- hexagonal-diamond germanium [P6₃/mmc], +1% uniaxial strain along [11-20], other dimensions held: LDA E_strain 1.005 meV atom⁻¹, longitudinal stress in uniaxial tension (+) or compression (−) 1.472 GPa
- Cu₂HfSb₄Sr [P4mm], at 4 GPa: GGA-PBE volume change -5.832 %
- CoMn [Pm3̄m]: GGA-PBEsol electronic density of states near the Fermi level (within about 0.2 eV) 0.915 states/eV per atom, Fermi-surface average of vF 2.959 10⁵ m/s, spin polarization near the Fermi level 80.46 %, largest on-site spin moment 2.733 Bohr magnetons
- HfO₆Pb₂Zr [P4/mmm], at 6 GPa: HSE06@PBE calculated bandgap 3.51 eV
- Br₂Cs₂I₄Sn [Imm2], -1.6% uniaxial strain along [001]: HSE06@PBE calculated Eg^dir 1.252 eV; vs expt.: Br2Cs2I4Sn (alloy, Fm-3m): band gap = 1.4 eV (film, from diffuse reflectance spectra)
- Hf₂O₈SiSn [I4̄m2]: PBE0@PBE calculated Eg^dir 6.152 eV
- InAlO3 [P63/mmc], at 9 GPa: PBEsol+D3(BJ) calculated bandgap 2.55 eV
- HfO₈Ti₃ [Cm], -2% biaxial strain in the (100) plane: GGA-PBEsol CBM effective mass 1.62 m₀
- CuZr2 [I4/mmm]: PET-OMAD-S (machine-learned potential) softest optical mode frequency at q = 0 (negative if unstable) 123.6 cm⁻¹
- MoSe₄W, 2D form: GLLB-SC calculated Eg^dir 2.007 eV
- full-Heusler Co₂FeIn, at 3 GPa: GGA-PBEsol lattice parameter a 5.852 Å, ρ 9.562 g cm⁻³, average nearest-neighbor distance 2.534 Å, smallest first-neighbour distance of indium 2.534 Å, first-shell In bond distance (max.) 2.534 Å, volume change -1.545 %; vs expt.: Co2FeIn (Fm-3m) at ambient pressure: a = 5.716 Å (diffraction)
- Ga2Al2Se3S [P3m1], at 3 GPa: PBE+D3(BJ) volume change -7.298 %
- Mo₃N₂Ti [Imm2]: r²SCAN calculated bandgap 0.00 eV
- BrCuHLi [R3m]: PET-MAD-S 1.6 (machine-learned potential) (remark: without LO-TO splitting) highest Γ-point phonon frequency 1757 cm⁻¹
- cubic lead zirconate: GGA-PBE calculated Eg^dir 2.436 eV
- Ta₂VW₃ [Cmmm]: r²SCAN (remark: doubtful: it includes the strain energy of another functional's geometry) ΔHf -0.04 eV atom⁻¹